Simulation summary

trigonal Ca₂SeF₂ in P3̄m1, keeping the Ca₂SF₂ lattice by PBEsol => calculated band-gap energy 2.9 eV
tetragonal Al₄SnRhSc in P4/mmm by PET-OMat-S (machine-learned potential) => compression modulus 93 GPa
rhombohedral Li₂SiWO₆ in R3̄, R3̄ configuration, 100% heteroatomic pairs by PBEsol => low-frequency dielectric constant 21
Rh2Pd in P-3m1 by RPA@PBEsol (remark: doubtful: it includes the strain energy of another functional's geometry) => formation enthalpy 0.1 eV per atom
monoclinic Ni₄CoSi₁₀ in C2/m, ε_[001] = -3%, uniaxial by r2SCAN => density of states within about 0.4 eV of the Fermi energy 0.199 states/eV per atom, strain energy 11.60 meV/atom, uniaxial normal stress (compression negative) -9.464 GPa
tetragonal In₈Cu₂AuCo in I4/mmm by MS-PBEl => density of states within about 0.4 eV of the Fermi energy 0.458 states/eV per atom
rhombohedral MoAg₂Br₆ in R3̄, uniaxially strained by +1% along [112̄0], zero transverse strain by LDA => magnetization M 0.2 μ_B/atom
monoclinic Zn₂RbI₅ in C2 by WC => m_e* 0.31 m₀
monoclinic Zn₂Ca₄N₂AsP in Pm by MACE-MPA-0+D3(BJ) (machine-learned potential) => min. optical phonon freq. at Γ (imag. as negative) 71.56 cm⁻¹
monoclinic Ta₃SBr₇ in Cm, uniaxially strained by +3% along [010], zero transverse strain by r2SCAN => calculated band-gap energy 0.9 eV
monoclinic C₆FI₂N₃O₆ in C2 by HSE06+D3(BJ) (remark: doubtful: it includes the strain energy of another functional's geometry) => formation enthalpy 0.0 eV per atom
Cu6Hf2TaAs6 in P-31m, +3% biaxial strain in the (11-20) plane, other dimensions held by optPBE-vdW => density of states within about 0.4 eV of the Fermi energy 0.413 states/eV per atom, strain energy 21.57 meV/atom, mean in-plane stress σ_∥ (positive = tensile) 6.309 GPa
monoclinic Pt₆Rh₂Mn in C2/m by r2SCAN (remark: not the ground state) => magnetization M 0.5 μ_B/atom
orthorhombic Ni₂Mg in Pnma by r2SCAN => V/N 12 Å³/atom; vs experiment: Ni2Mg (P63/mmc): volume = 13.29 Å³/atom (diffraction)
rhombohedral CuLaF₆ in R3̄ by sX-LDA => calculated band-gap energy 5.2 eV
γ''-Ni₃Nb by r2SCAN => calculated band-gap energy 0.0 eV
orthorhombic Cd₅ZnBa₅ in Amm2 by r2SCAN => maximum distance from Zn to its first-shell neighbors 2.840 Å
BaCa4Bi2O2 in Pmm2 by PBEsol => V/N 26 Å³/atom
rhombohedral CdMgSTe in R3m by SCAN => hole eff. mass (directional harmonic avg.) 0.335 m₀
tetragonal Sn₂ZrBaO₆ in P4mm by OFR2 => formation enthalpy -2.4 eV per atom
monoclinic SrGe₂I₆ in C2/m by rev-vdW-DF2 => m_e* 0.46 m₀
trigonal Hg₂Pb₂Se₃Te in P3m1 by PET-OMat-S (machine-learned potential) => compression modulus 36 GPa
CaTiP2O8 in C2/m by PBEsol => calculated band-gap energy 2.4 eV
monoclinic C₂N₂O₆S₂ in C2/c, under 6 GPa pressure by rVV10 (remark: doubtful) => hole eff. mass (directional harmonic avg.) 4.530 m₀
cubic SnNb₃, (110) biaxial strain, ε = -1% by r²SCAN-L (remark: doubtful: the cells may differ in a second way, such as a distortion that only some of them made, so their differences needn't come from the stated change) => density of states within about 0.2 eV of the Fermi energy 1.336 states/eV per atom
Ta2RuCo3Ni2 in Cmmm by HSE06 => magnetization M 0.4 μ_B/atom
La2Pt3Cd3 in Amm2 by PBEsol => density of states within about 0.2 eV of the Fermi energy 0.599 states/eV per atom
monoclinic Nb₃Ru in P2₁/m by r2SCAN => V/N 17 Å³/atom
Cd5Zn2Se3Te4 in Imm2 by PBEsol => crystal density 7.150 g/cm^3, mean distance to the closest neighbouring atom 2.801 Å, cell parameter a 4.016 Å, cell parameter along the b axis 5.780 Å, lattice parameter c 28.82 Å, mean bond length between the Cd site and its 6 nearest neighbours 2.925 Å
hexagonal GaAuLa in P6₃/mmc by PBEsol => Debye characteristic temperature from elastic data 227.9 K
YScGa2N4 in I-4m2 by PBEsol => strong-absorption onset (α = 10 μm⁻¹) 2.653 eV, 589 nm reflectivity 31.82 %, n(589 nm) 3.586, extinction coefficient at 589 nm 0.080, n(193 nm) 2.169, extinction coefficient at 193 nm 2.229
PtSn2Ta2S10 in P-3m1 by rev-vdW-DF2 => formation enthalpy -0.7 eV per atom